Within PBE, Cu2NNi2 (P4/mmm, tetragonal) is found to have a largest local magnetic moment (spin contribution) of 0.266 Bohr magnetons.
MnSO4 (Cmcm) was studied in PBEsol, where its average electron effective mass equals 1.74 m_e.
Within r2SCAN, Pb3SnZr2O9 (Cmmm) is found to have a ρ_calc of 8.329 g cm⁻³, an average distance from each atom to its closest neighbor of 2.184 Å, a lattice parameter a of 5.851 Å, a b of 17.59 Å, a unit cell dimension c of 4.134 Å and a mean distance d_avg of the 6 nearest atoms from the Sn site of 2.043 Å.
Within PBE, As2Mn3P10 (P2_1/c, monoclinic) is found to have a largest local magnetic moment (spin contribution) of 1.270 Bohr magnetons.
Within rigid-ion Morse (force field), MgO3Zn2 (Cm, monoclinic) (uniaxial [010] strain of -1%) is found to have a total energy per atom referenced to zero strain of 0.369 meV/atom and a uniaxial normal stress (compression negative) of -1.007 GPa.
Within PBEsol, ordered ZnSe0.5Te0.5 (R3m, rhombohedral) is found to have a C13 of 33.27 GPa, a C33 of 104.4 GPa, a C44 of 22.56 GPa, a polycrystalline Poisson's ratio ν (Hill average) of 0.300, an aggregate compressional wave velocity V_P of 4.032 km s⁻¹ and an isotropic aggregate V_S of 2.155 km s⁻¹.
Within vdW-DF, CoP2PtW2 (Pmn2_1, orthorhombic) (ε_biax = -1.5% in the (001) plane) is found to have a density of states within about 0.4 eV of the Fermi energy of 0.631 states/eV per atom.
ordered Hg0.25Mg0.75S0.5Se0.5 (Pmm2, orthorhombic) was studied in LDA, where its theoretical band gap equals 1.3 eV.
BiCr2P (P-6m2, hexagonal) was studied in PBE, where its volume per atom equals 18 Å^3/atom.
ordered Zn0.25Cd0.75O (I4mm, tetragonal) was studied in rVV10, where its ρ_calc equals 7.040 g cm⁻³, its average distance from each atom to its closest neighbor equals 2.127 Å, its lattice parameter a equals 5.867 Å, its unit cell dimension c equals 6.395 Å and its mean distance d_avg of the 4 nearest atoms from the Zn site equals 2.010 Å.
BiSb (F-43m) was studied in PET-OMAD-S (machine-learned potential), where its formation energy per atom equals 0.3 eV atom⁻¹.
rock-salt BaS (Fm-3m) was studied in GW (G0W0@LDA), where its theoretical band gap equals 3.6 eV. When it is measured, the band gap is 3.81 eV (an indirect gap, at an unstated temperature).
Within r2SCAN, In3GaP4 (P-43m) is found to have a theoretical band gap of 1.4 eV. As measured, In0.75Ga0.25P (P63mc) has a band gap of 1.6 eV (nanostructure, 10 K, photoluminescence assigned to band-to-band emission).
Within PBE, LiPSe2 (Cc, monoclinic) is found to have an isotropic aggregate V_S of 1.914 km s⁻¹ and a θ_D from elastic constants of 224.9 K.
Within MS2, ordered Si0.5Ge0.5 (P6_3/mmc, hexagonal) is found to have a volume per atom of 18 Å^3/atom.
GaNV2 MAX phase was studied in PBE, where its lattice parameter a equals 2.924 Å, its unit cell dimension c equals 12.77 Å, its ρ_calc equals 6.522 g cm⁻³, its average distance from each atom to its closest neighbor equals 2.178 Å, its shortest bond length from N to its first coordination sphere equals 2.001 Å and its d_max from N to its first coordination shell equals 2.001 Å. Measurements on it find c = 12.93 Å (Cr2AlC type).
Within rev-vdW-DF2, MgPbSe2 (P-6m2, hexagonal) is found to have a ρ_calc of 4.851 g cm⁻³, an average distance from each atom to its closest neighbor of 2.666 Å, a lattice parameter a of 4.262 Å, a unit cell dimension c of 16.95 Å and a mean distance d_avg of the 3 nearest atoms from the Mg site of 2.498 Å.
Within RPBE, WMoO6 (P4/mmm) is found to have a theoretical smallest valence-to-conduction band gap at the same k-point of 0.256 eV.
Within r2SCAN, an isolated sheet of ordered Hf0.5Ti0.5STe0.25Se0.75 (uniaxially strained by -0.75% along a shortest lattice vector) is found to have a lattice parameter a of 7.208 Å, a b of 12.59 Å, an average distance from each atom to its closest neighbor of 2.513 Å, a thickness between the outermost atoms of 3.407 Å, a shortest bond length from Ti to its first coordination sphere of 2.436 Å and a d_max from Ti to its first coordination shell of 2.809 Å.
Within PET-OMat-S (machine-learned potential), In3Ga2AlN6 (P3m1) is found to have a C44 of 63.26 GPa.
cubic perovskite CaMoO3 (under 6 GPa) was studied in PBEsol, where its frequency of the lowest Γ-point optical mode (negative values denote imaginary frequencies) equals 38.64 cm⁻¹.
Within r2SCAN, a sheet of HfS3 (+0.8% biaxial strain in its plane) is found to have a conduction band minimum below the vacuum level of 4.7 eV.
Within PBE, InGaS3 (R-3) (-0.75% uniaxial strain along [0001]) is found to have a mean ε_trans of 0.179 %.
Within PBE, AuInSe2 (P3m1, trigonal) is found to have a density of states within about 0.2 eV of the Fermi energy of 0.188 states/eV per atom and an average v_F of 3.203 10⁵ m/s.
Within PET-MAD-S 1.6 (machine-learned potential), MgSnBi2 (R3m) is found to have a frequency of the lowest Γ-point optical mode (negative values denote imaginary frequencies) of 21.01 cm⁻¹.
Within r2SCAN, CuO3Sr2 (Immm, orthorhombic) (uniaxial [010] strain of -1.5%) is found to have a volume per atom of 14 Å^3/atom. In the lab, unstrained CuO3Sr2 (Immm) shows a volume of 14.54 Å³/atom (diffraction).
Within PBE, kesterite-type Cu2S4SnZn (+3% (001) biaxial strain, out-of-plane dimension fixed) is found to have a total energy per atom referenced to zero strain of 14.89 meV/atom and a mean in-plane stress (negative in compression) of 3.821 GPa.
Br3P3Rb4 (Cm, monoclinic) (in the K4P3Br3 lattice) was studied in PBE, where its theoretical smallest valence-to-conduction band gap at the same k-point equals 1.844 eV.
Within revPBE, a sheet of Pb2SSe (+1% biaxial strain in its plane) is found to have a theoretical smallest valence-to-conduction band gap at the same k-point of 1.553 eV.
Within PBE, Se3W (P4/nmm, tetragonal) is found to have a ρ_calc of 4.688 g cm⁻³, an average distance from each atom to its closest neighbor of 2.359 Å, a lattice parameter a of 6.702 Å and a mean distance between the Se site and its first-shell neighbors of 2.415 Å.
Within SevenNet-l3i5 (machine-learned potential), CMoNTi2W (Imm2, orthorhombic) (ε_biax = +1% in the (001) plane) is found to have a volume per atom of 13 Å^3/atom.
Within r2SCAN, ordered Zr0.75Ti0.25PtSi (Pm, monoclinic) (remark: doubtful: the average over energy may be far from the value at the Fermi level itself, and can even change the other way) is found to have a density of states within about 0.4 eV of the Fermi energy of 0.287 states/eV per atom.